{"compound": "B2 AlRu", "method": "HSE06", "formation energy from the elements [eV atom⁻¹]": -0.82, "experiment": "formation enthalpy -124 kJ/mol (give or take 0.017, by direct synthesis calorimetry)"}
{"compound": "monoclinic Te3Tl2", "space_group": "Cc", "method": "vdW-DF3-opt2", "average volume per atom [Å³ per atom]": 34.6, "experiment": "volume 32.91 Å³/atom (diffraction)"}
{"compound": "BaV2O5(SeO3)", "space_group": "Pnma", "method": "r2SCAN+D4", "formation energy from the elements [eV atom⁻¹]": -2.36}
{"compound": "rocksalt NiO", "method": "r2SCAN+D3", "remark": "D3 may have made this false", "ω_TO(Γ) [cm-1]": 391, "experiment": "zone-centre TO phonon 401 cm⁻¹ (298 K, infrared absorption)"}
{"compound": "tetragonal OTeTh", "space_group": "P4/nmm", "system": "r2SCAN-optimized structure", "method": "CAM-B3LYP", "remark": "it relaxed far from the starting structure", "calculated VBM–CBM gap [eV]": 4.07, "experiment": "optical gap 1.45 eV (at an unstated temperature, by optical absorption, on a single crystal)"}
{"compound": "half-Heusler CdLiP", "space_group": "F-43m", "method": "SCAN", "average volume per atom [Å³ per atom]": 18.7}
{"compound": "triclinic Al4B14Ba6O33", "space_group": "P-1", "method": "MS2", "unit cell dimension a [Å]": 7.018, "lattice parameter b [Å]": 13.927, "unit-cell parameter c [Å]": 14.728, "α [deg]": 86.70, "angle β between lattice vectors a and c [deg]": 88.99, "unit cell angle ∠(a, b) [deg]": 83.64}
{"compound": "cubic perovskite CaO3Zr", "method": "optB86b-vdW", "formation energy from the elements [eV atom⁻¹]": -3.32, "experiment": "CaO3Zr (Pnma): formation enthalpy -1766.9 kJ/mol (298 K)"}
{"compound": "D03-ordered AlFe3", "method": "MS2", "average volume per atom [Å³ per atom]": 11.2}
{"compound": "tetragonal AlCuTe2", "space_group": "I-42d", "method": "PBE+D3", "average volume per atom [Å³ per atom]": 26.9}
{"compound": "zincblende BP", "space_group": "F-43m", "method": "PBE+D3", "effective isotropic shear modulus μ [GPa]": 168, "isotropic Young's modulus [GPa]": 380, "Poisson coefficient ν in the isotropic approximation": 0.128, "elastic constant C11 [GPa]": 351, "elastic constant C12 [GPa]": 79.7, "elastic constant C13 [GPa]": 79.7, "experiment": "shear modulus 136 GPa, Young's modulus 324 GPa, Poisson's ratio 0.19, C11 315 GPa (293 K), C12 100 GPa (zincblende, 298 K, Brillouin scattering)"}
{"compound": "brownmillerite Co2O5Sr2", "space_group": "Ima2", "method": "revPBE", "average volume per atom [Å³ per atom]": 13.7, "experiment": "volume 13.36 Å³/atom (diffraction)"}
{"compound": "monoclinic InKSe2", "space_group": "C2/c", "method": "r2SCAN0", "calculated minimum direct band gap [eV]": 3.51, "experiment": "InKSe2 (C2/c): optical gap 2.71 eV (at an unstated temperature, from a Tauc plot of absorption, on a film)"}
{"compound": "orthorhombic GeS", "space_group": "Pnma", "system": "on the r2SCAN+rVV10 structure", "method": "PBE0", "calculated minimum direct band gap [eV]": 2.36, "experiment": "smallest direct gap 1.6 eV (single crystal, room-temperature absorption)"}
{"compound": "C14 TiCr2", "space_group": "P63/mmc", "method": "revPBE+D3", "average volume per atom [Å³ per atom]": 12.8, "experiment": "volume 14.05 Å³/atom (diffraction)"}
{"compound": "Ba3Cr2O8", "space_group": "R-3m", "method": "PBEsol+U", "remark": "on the crystal relaxed again in that, with a U of 2.8 eV on Cr", "optical permittivity ε_opt": 5.24}
{"compound": "orthorhombic FeLaO3", "space_group": "Pnma", "method": "rev-vdW-DF2", "unit cell dimension a [Å]": 5.430, "lattice parameter b [Å]": 7.693, "unit-cell parameter c [Å]": 5.477, "experiment": "a = 5.555, b = 5.56, c = 7.851 Å (orthorhombic perovskite, 300 K, Pbnm setting, powder XRD, on the paper's own axes)"}
{"compound": "Nb3Br8", "space_group": "R-3m", "method": "BEEF-vdW", "remark": "without LO-TO splitting", "highest-frequency Γ mode without LO–TO splitting [cm-1]": 291, "experiment": "highest zone-centre phonon 310 cm⁻¹ (300 K, polarized Raman scattering)"}
{"compound": "monoclinic Mo2S3", "space_group": "P21/m", "method": "vdW-DF-cx", "net spin moment [μ_B/atom]": 0.00}
{"compound": "LaVO4", "space_group": "P21/c", "method": "HSEsol", "remark": "without LO-TO splitting", "highest-frequency Γ mode without LO–TO splitting [cm-1]": 935, "experiment": "highest zone-centre phonon 881 cm⁻¹ (monazite, infrared)"}
{"compound": "rhombohedral Cl3V", "space_group": "R-3", "method": "PBE+U", "net spin moment [μ_B/atom]": 0.50}
{"compound": "hexagonal InSc3", "method": "r2SCAN+rVV10", "formation energy from the elements [eV atom⁻¹]": -0.39}
{"compound": "zircon-type O4SiZr", "method": "r2SCANh", "average volume per atom [Å³ per atom]": 10.9, "experiment": "volume 10.94 Å³/atom (diffraction)"}
{"compound": "zvyagintsevite (PbPd3)", "method": "GGA-PBE", "average volume per atom [Å³ per atom]": 17.4, "experiment": "volume 16.16 Å³/atom (diffraction)"}